Simulation summary

compound; space group; case; theory; remark; result; experiment
tetragonal LuOs2Si2; I4/mmm; -; PBEsol; -; "a 4.1045 Å; c 9.533 Å"; a = 4.12, c = 9.573 Å
amorphous InGaZnO4; -; "H atom (neighbours In at 1.71 Å (which has 3 O), In at 2.33 Å (5 O); nearest O at 2.25 and 2.77 Å) at an O vacancy holding one H (charge -1; as H on metal; the missing O was bonded to 3 In and 1 Zn; nearest metals Zn at 1.6 Å, In at 1.9 Å, In at 2.4 Å, In at 2.4 Å and Ga at 3.5 Å)"; r²SCAN; "such values missed their lab check, which had only other elements; a learned potential made the glass; metals trap two of the electrons, and in HSE06 such forms are almost never as stable as charge +1"; "²H quadrupolar coupling constant (C_Q) 0.068 MHz; EFG asymmetry parameter η 0.11"; -
amorphous SiO2 with 4.1 F per nm², with adsorbed SiCl4; -; undissociated, 0.69 molecules/nm²; CCSD(T)-corrected RPA+rSE//r2SCAN+rVV10; "not checked against measurements; one small patch, and a learned potential made the glass; the surface is metastable, as it has a lower form"; electronic adsorption energy ΔE_ads, exothermic negative -0.43 eV; -
decomposition of adsorbed cyclo[CH(SiH)CHCHCHCH] to surface-bound cyclopentadienyl and SiH on the silicon-terminated (10-11) face of hexagonal MoSi2; -; -; r2SCAN+rVV10//rev-vdW-DF2; not checked against measurements; energy change of the surface reaction, each species adsorbed on its own 0.37 eV; -
two-atom system of uncharged Zn and Cd in free space; -; lowest-lying state found, central collision (b = 0), energy in the centre-of-mass frame; scalar-relativistic ωB97M-V; not checked against measurements; "turning-point distance for a collision energy of 1000 eV 0.624 Å; turning-point distance for a collision energy of 3000 eV 0.4513 Å"; -
β-Si3N4; P6_3/m; antisite Si on the N sublattice, N site in a shell of 3 Si, mean radius 1.74 Å, charge states 0 and -1 with net moments of 1 μB and 0 μB respectively, the 0 state being metastable; r²SCAN; "one charge is never the lowest (negative U); such values missed their lab check"; "emission FWHM at 0 K for electron capture in charge state 0 0.51 eV; luminescence band width at 0 K for capture of a hole by the defect with charge -1 0.47 eV"; -
gaseous C2HF3; -; name: trifluoroethylene; binary-encounter-Bethe (BEB) theory on Hartree-Fock orbitals with an ωB97M-V threshold; not checked against measurements; "Maxwellian-averaged ionization rate coefficient at an electron temperature of 2 eV 7.2e-17 m³/s; Maxwellian-averaged ionization rate coefficient at an electron temperature of 3 eV 5.9e-16 m³/s; Maxwellian-averaged ionization rate coefficient at an electron temperature of 5 eV 4.2e-15 m³/s; Maxwellian-averaged ionization rate coefficient at an electron temperature of 10 eV 2.7e-14 m³/s"; -
gaseous MnCpF; -; name: (cyclopentadienyl)fluoromanganese; PBE0-D3(BJ)//ωB97X-D3(BJ); "not checked against measurements; a ground state's spin is unsure; the ion may have a lower form"; "EA_ad 0.27 eV; VDE (anion) 1.42 eV"; -
metal-insulator-metal stack (monoclinic HfO2(010), W(110) electrodes, O excess of 5.6 atoms/nm²); -; "O atom (bonded to 3 Hf at 2.04 to 2.12 Å; 2.8 Å from the defect's centre; 4.5 Å into the monoclinic HfO2(010) from the electrode's outer plane) at Cl on O's site (2.1 Å into the monoclinic HfO2(010) from the electrode's outer plane) in a stack"; LAK ΔSCF on r2SCAN geometries; "atoms' shifts narrowly missed their lab check; one small model of the interface; includes a wider rearrangement of the stack; atoms move off their sites"; ΔE_B(O 1s) relative to the same atom in the defect-free system -0.72 eV; -
reaction of TiCl4 with HCOOH to form Ti(HCOO)Cl3 and HCl in the gas phase; -; -; PBE0-D3(BJ)//ωB97X-D3(BJ); the same calculation in ωB97M-V missed its lab check on transition metals' reaction enthalpies; enthalpy change from reactants to products at 298 K 25.4 kJ/mol; -
polar o-Hf0.5Zr0.5O2 with 6.25% of the cations replaced by Zn and 3.12% of the O sites left vacant as compensation; -; no applied stress, random alloy modelled by one Hf15Zr15Zn2O62 SQS, single-domain, axis convention: 1 the longest axis, 3 parallel to P on the fluorite-referenced branch; LDA; not checked against measurements; "elastic modulus C44 70 GPa; elastic modulus C55 77 GPa; elastic modulus C66 103 GPa"; -
baddeleyite-type HfO2; -; Mn at the Hf position, charge +2, spin 5/2, about C1 symmetry, nucleus: O with 3 Hf at 2.14 to 2.20 Å, 2.92 Å from the atom with the most spin; HSE06; -; "¹⁷O principal hyperfine coupling constant (smallest in magnitude) 14.0 MHz; intermediate-magnitude principal value of the ¹⁷O hyperfine tensor 14.2 MHz; ¹⁷O principal hyperfine coupling constant (largest in magnitude) -57.9 MHz; core-polarisation term of the isotropic ¹⁷O HFCC 20.3 MHz"; -
two-atom system of uncharged Na and Fe in free space; -; lowest-lying state found, classical elastic scattering, repulsive part of the interaction, vs. relative kinetic energy; scalar-relativistic r2SCAN; not checked against measurements; "momentum-transport cross section for collisions at 100 eV 2.74 Å²; momentum-transport cross section for collisions at 300 eV 1.52 Å²; momentum-transport cross section for collisions at 1000 eV 0.705 Å²; momentum-transport cross section for collisions at 3000 eV 0.325 Å²"; -
monoclinic BaCuN; C2/c; r²SCAN geometry, b < c < a setting; LAK; "its Fermi surface is small, so slight doping could change this greatly; it has a gap, or nearly one, in some functional, so may be no metal"; average carrier speed at the Fermi level 2.30 ×10⁵ m/s; -
gas-phase protolysis Si(CH3)3(N(CH3)2) + HCOOH → Si(CH3)2(N(CH3)2)(OCHO) + CH4; -; -; ωB97M-V//ωB97X-D3(BJ); -; "Eckart tunneling correction factor for the highest transition state at 100 °C 2.3; Eckart tunneling correction factor for the highest transition state at 200 °C 1.6; Eckart tunneling correction factor for the highest transition state at 300 °C 1.4; Eckart tunneling correction factor for the highest transition state at 400 °C 1.3"; -
cation-codoped polar orthorhombic ZrO2 containing Y (12.5% of cation sites) and Nb (12.5% of cation sites); -; stress-free, Zr24Y4Nb4O64 SQS supercell, one configuration; HSE06; not checked against measurements; computed VBM–CBM gap (counting any defect levels) 4.73 eV; -
a-InZnO (In:Zn = 2:1); -; "O atom (bonded to 4 Zn; 2.74 Å from the defect) at interstitial H (charge +1; as a hydroxyl; nearest metals In at 2.6 Å, In at 2.6 Å, Zn at 2.7 Å, Zn at 2.8 Å and Zn at 3.0 Å)"; LAK on r2SCAN geometries; "such values missed their lab check; a learned potential made the glass; includes a lasting rearrangement of the glass"; ¹⁷O NMR quadrupolar coupling parameter C_Q -2.58 MHz; -
e + ScCl3(PH3) → Cl + ScCl2(PH3)+ + 2e (dissociative ionization, gas phase); -; -; PBE0-D3(BJ)//ωB97X-D3(BJ); not checked against measurements; thermochemical threshold at 0 K 11.46 eV; -
the gas-phase dissociative electron attachment e⁻ + SnMe(NMe2)3 → SnMe(NMe2)2 + NMe2⁻; -; -; B2GP-PLYP-D3(BJ)//ωB97X-D3(BJ); not checked against measurements; thermochemical threshold at 0 K 2.08 eV; -
tetragonal (P42/nmc) Hf0.5Zr0.5O2; -; clamped to the polar phase's (111) plane at -2% biaxial strain, in its own lowest orientation, one quasi-random Hf16Zr16O64 cell; r2SCAN+rVV10; "this method missed its lab check; the tetragonal cell is distorted, and is tetragonal only on average"; "direction-averaged clamped-strain static permittivity 23.1; static permittivity normal to the film at fixed strain, with its fourfold axis at about 55° to the film's normal 19.4; smallest principal component of the clamped static dielectric tensor 16.3; intermediate principal value of the clamped static dielectric tensor 22.5; ε_max^S (static, largest principal value) 30.4"; -
rocksalt Al0.67Sc0.33N co-doped with 4.17% Mg on the cation sublattice and 4.17% O on the anion sublattice; -; stress-free, Al30Sc16Mg2N46O2 SQS supercell, one configuration; LDA; not checked against measurements; lattice constant a 4.185 Å; -
single Cd atom on unsupported single-vacancy (SV) graphene, one C removed and the 3 vacancy-edge atoms exchanged for N; -; -; r2SCAN+rVV10; this method missed its lab check; "binding strength at the deepest site, measured from the isolated atom (positive if bound) 1.39 eV; transition-state energy relative to the isolated atom, for passage through the sheet 3.42 eV; energy at the most stable site relative to bulk Cd -0.06 eV; E_TS for penetration vs. bulk Cd 4.75 eV; most favourable site energy, adatom on the perfect sheet taken as zero -1.22 eV; ΔE_TS for passing through the sheet (ref. adatom on pristine sheet) 3.59 eV"; -
two-atom system of uncharged C and Ar in free space; -; lowest electronic state identified; scalar-relativistic r2SCAN; -; "highest occupied one-electron energy level at an internuclear separation of 0.35 Å -4.13 eV; highest occupied one-electron energy level at an internuclear separation of 0.4 Å -4.13 eV; highest occupied one-electron energy level at an internuclear separation of 0.45 Å -4.04 eV; highest occupied one-electron energy level at an internuclear separation of 0.5 Å -3.92 eV; highest occupied one-electron energy level at an internuclear separation of 0.6 Å -3.48 eV; highest occupied one-electron energy level at an internuclear separation of 0.7 Å -5.30 eV"; -
amorphous AlN with one added Ru atom; -; charge state +1, averaged over cells; r²SCAN; a learned potential made the glass; "Bader charge of Ru at the migration saddle point 0.04 e; total magnetization at the diffusion saddle point 1.7 μB; nearest-neighbor distance of Ru at the transition state of migration 2.03 Å; E_strain(TS) of the amorphous host, migration 3.22 eV"; -
H loss from Ta(NH2)Cl3* to give Ta(NH)Cl3* and H* on the N-terminated (10-11) facet of epsilon-TaN; -; -; harmonic transition-state theory on RPBE//rev-vdW-DF2; "the saddle is mainly another motion than the bond's breaking; further bonds break past the saddle"; "decadic logarithm of the forward rate coefficient in s⁻¹ at 200 °C 3.1; decadic logarithm of the forward rate coefficient in s⁻¹ at 300 °C 4.8; decadic logarithm of the forward rate coefficient in s⁻¹ at 400 °C 6.0; lg(k_rev/s⁻¹) at 300 °C, site-normalised, unit coverages -6.5"; -
gaseous SiCl2(NMe2)2; -; name: dichlorobis(dimethylamino)silane; ωB97M-V//ωB97X-D3(BJ); not checked against measurements; "vertical ionization energy 8.80 eV; adiabatic ionisation potential (AIP) 8.09 eV"; -
gas-phase reaction Sc(dmamp)3 → Sc(dmamp)2 + dmamp; -; dmamp: 1-dimethylamino-2-methyl-2-propoxo; a collision-limit estimate on r2SCAN-D4//PBE0-D3(BJ); "not checked against measurements; the functionals disagree widely"; "log10(k∞,max/s⁻¹) at 200 °C -30.7; log10(k∞,max/s⁻¹) at 300 °C -21.4; log10(k∞,max/s⁻¹) at 400 °C -14.9"; -
CH2CCH(ads) → CHCCH(ads) + H(ads) on the Mo(321) surface; -; -; harmonic transition-state theory on r2SCAN+rVV10//rev-vdW-DF2; the same calculation in rev-vdW-DF2 missed its lab check on barriers; "decadic logarithm of the forward rate coefficient in s⁻¹ at 200 °C 8.4; decadic logarithm of the forward rate coefficient in s⁻¹ at 300 °C 9.2; decadic logarithm of the forward rate coefficient in s⁻¹ at 400 °C 9.8; lg(k_rev/s⁻¹) at 300 °C, site-normalised, unit coverages 3.6"; -
(21-30)-oriented 180° domain wall in Al0.750Ga0.250N with the wurtzite structure; -; IDB* structure, kink-kink separation 2.5 cells, kink-mediated wall motion using the existing kinks, one random occupation of 216 sites; r2SCAN+rVV10; not checked against measurements; σ_DW 320 mJ/m²; -
cubic AlAs; F-43m; bismuth on an arsenic site at an antiphase domain boundary lying on (110), after shear displacement parallel to the boundary plane, starting from the ideal structure, defect charge q = 0; r²SCAN; "not checked against measurements; the reference site may not be converged"; segregation energy at the site closest to the fault plane (negative = bound) -0.463 eV; -
amorphous InGaZnO_x (In/Ga/Zn molar ratio 1/1/4); -; "Zn atom (bonded to 4 O; 2.32 Å from the defect) at interstitial H (charge +1; as a hydroxyl; nearest metals Zn at 2.3 Å, Zn at 2.4 Å, Zn at 2.4 Å, Zn at 2.6 Å and Zn at 2.7 Å)"; r²SCAN; "such values missed their lab check; a learned potential made the glass; includes a lasting rearrangement of the glass"; "⁶⁷Zn NQCC (C_Q) -13.8 MHz; EFG asymmetry parameter η 0.34"; -
[Fe(CH3N5)(OH)2(H2O)3]⁺ in aqueous solution; -; "distorted octahedral, sextet, ligand bound by 1 ring N, protonated at ring N; ligand, in any protonation state: 5-aminotetrazolate"; ωB97M-V/SMD//B3LYP-D4 with no outer waters; -; "HOMO eigenvalue -9.591 eV; orbital energy of the possibly diffuse LUMO -0.684 eV; solvation energy ΔE_solv in implicit solvent -322.0 kJ/mol; dipole moment about the center of mass 8.02 D"; -